Calculated properties

Task: estimate the DFT-PBE result for a (1 0 0)-oriented surface of InAgHf4 in C2/m (11.6 Å film).
Answer: vacuum work function 3.92 eV

Task: estimate the PET-OMat-S (machine-learned potential) result for a neutral lead monovacancy (site 2 of 2) in lead zirconate titanate 50/50 in P4mm (30-atom cell, from the pure elements).
Answer: E_form 4.51 eV

Q: What does RPBE give for a (0001)-oriented surface of trinickel disulphide in R32 (4.8 Å film) (remark: doubtful: it includes the strain energy of another functional's geometry)?
A: The surface energy is 0.98 J/m2.

Task: estimate the HSE06@PBE result for an atomically thin sheet of β-gallium monoselenide in P6_3/mmc (1 layer).
Answer: electron affinity χ 3.48 eV
In the lab, GaSe (phase not stated) shows an electron affinity of 3.35 eV.

Task: estimate the DFT (LDA) result for a silicon-for-indium substitution (site 1 of 4) in AlIn4Sb5 in Cm (1 in 12) (remark: doubtful: it includes the strain energy of another functional's geometry).
Answer: substitution energy E_sub 1.07 eV

Task: estimate the AM05 result for NbTaHf2C4 in C2/m.
Answer: electronic DOS in a window of about ±0.2 eV centered on the Fermi energy 0.298 states/eV per atom

Q: What does DFT (r2SCAN) give for a (1 1 0)-oriented surface of BiInIr in F-43m (9.1 Å film)?
A: The vacuum work function is 4.38 eV.

Task: estimate the DFT-PBEsol result for a neutral oxygen monovacancy in cubic strontium titanium trioxide in Pm-3m (40-atom cell, from the pure elements).
Answer: E_form 5.39 eV

Q: What does DFT-PBE give for a (1 0 0)-oriented surface of AgLi4Cl5 in I4/mmm (5.6 Å film)?
A: The electron affinity χ is 3.40 eV.

Task: estimate the DFT-PBE result for an atomically thin sheet of Zr4N4Cl3I (remark: doubtful).
Answer: ionisation energy 6.59 eV

Task: estimate the DFT-PBEsol result for a neutral Al vacancy (next to 1 As and 3 Sb) in Al2AsSb in P3m1 (36-atom cell, from the pure elements) (remark: doubtful).
Answer: E_form 1.93 eV

Q: What does HSE06@PBE give for a (0 1 0)-oriented surface of disilver sulfide in Cmcm (13.9 Å film)?
A: The electron affinity χ is 4.27 eV.
Experimentally, Ag2S (P21/c) has an electron affinity of 3.66 eV.

Q: What does DFT-PBE give for the (110) surface of wilkmanite (Ni3Se4) in C2/m (10.4 Å film)?
A: The vacuum work function is 5.05 eV.

Task: estimate the DFT (LDA) result for the (010) surface of Ta2O5 in Cmmm (19.3 Å film).
Answer: surface energy 0.90 J/m2

Q: What does DFT (LDA) give for a neutral bromine monovacancy (site 2 of 6) in plumbous bromide in P3m1 (36-atom cell) (remark: doubtful: the moment doesn't fit the electron count, so bands are partly filled on this k-mesh)?
A: The cell spin magnetic moment is 0.798 μ_B and the highest spin moment of any atom is 0.234 μ_B.

Task: estimate the DFT-PBE result for a gallium-for-germanium substitution (4-fold site) in SnGe5N8 in R-3m (20% Ga).
Answer: cell spin magnetic moment 1 μ_B and highest spin moment of any atom 0.134 μ_B

Q: What does DFT-PBEsol give for a neutral silicon-on-germanium antisite in zinc-blende SiGe in F-43m (32-atom cell)?
A: The mean outward displacement of first-shell atoms from the defect site is -0.039 Å and the maximum atomic displacement in the host lattice is 0.039 Å.

Task: estimate the DFT (r2SCAN) result for SnMn6MgGe5 in P-6m2.
Answer: formation energy -0.10 eV atom⁻¹

Q: What does HSE06@PBE give for AlIn3P4 in Cm?
A: The theoretical Eg (direct) is 1.653 eV.
Experimentally, AlIn3P4 (alloy, P63mc) has a band gap of 2.05 eV (nanostructure, 300 K, cathodoluminescence).

Task: estimate the PET-OMat-S (machine-learned potential) result for Ga3In2As4Sb in Cm.
Answer: elastic-constant Debye temperature TD 260.6 K

Q: What does DFT (LDA) give for sudburyite (palladium monoantimonide)?
A: The formation energy is -0.47 eV atom⁻¹.

Task: estimate the DFT (LDA) result for a (11-20)-oriented surface of Mg2PCl in P-6m2 (13.4 Å film) (remark: doubtful: it includes the strain energy of another functional's geometry).
Answer: surface energy 0.38 J/m2

Task: estimate the optB88-vdW result for Pd substituting for Li (site 1 of 2) in Li2NbOsO6 in R3 (1 in 8) (remark: doubtful: it includes the strain energy of another functional's geometry).
Answer: substitution energy E_sub 4.56 eV

Q: What does DFT (r2SCAN) give for a (1 1 1)-oriented surface of calcium dichloride in Fm-3m (11.5 Å film)?
A: The electron affinity χ is 2.02 eV.